First-principles data

Compound & Space group & Case & Functional & Volume [Å³ per atom] & experiment \\
\hline
LiMgRhSn & F-43m & - & r2SCAN meta-GGA & 16.2 & - \\
CsK2InP2 & Ibam & - & r2SCAN+rVV10 & 33.8 & - \\
TeO2 & I41/a & - & r2SCAN+rVV10 & 14.7 & TeO2 (P41212): volume 14.70 Å³/atom (diffraction) \\
LaRh & Pm-3m & - & r2SCAN+rVV10 & 22.6 & - \\
MgRh2O4 & P2/m & - & r2SCAN meta-GGA & 10.8 & MgRh2O4 (Fd-3m): volume 11.08 Å³/atom (diffraction) \\
BiTa3H2S6 & C2/m & no spin & optB86b-vdW & 18.0 & - \\
CsV3O6(SeO3)2 & P63 & - & r2SCAN meta-GGA & 14.3 & volume 14.33 Å³/atom (298 K, diffraction) \\
cubic antiperovskite AuRb3O & - & - & r2SCAN+rVV10 & 32.4 & volume 33.29 Å³/atom (diffraction) \\
MgLaSiB3 & No. 123 & - & r2SCAN meta-GGA & 14.8 & - \\
CuAl2-type FeGe2 & - & - & r2SCAN meta-GGA & 14.3 & - \\
Pd7Ca8 & No. 221 & - & r2SCAN meta-GGA & 23.0 & - \\
SnTiBa2O6 & No. 225 & - & HSE06 hybrid DFT & 13.3 & - \\
LaBe2N2 & I4/mcm & - & r2SCAN meta-GGA & 11.9 & - \\
LiSc2O3 & I41/amd & - & r2SCAN meta-GGA & 10.2 & - \\
BiZr3 & No. 223 & - & r2SCAN+rVV10 & 22.8 & - \\
RbW2SbO8 & Cc & - & r2SCAN+rVV10 & 13.9 & - \\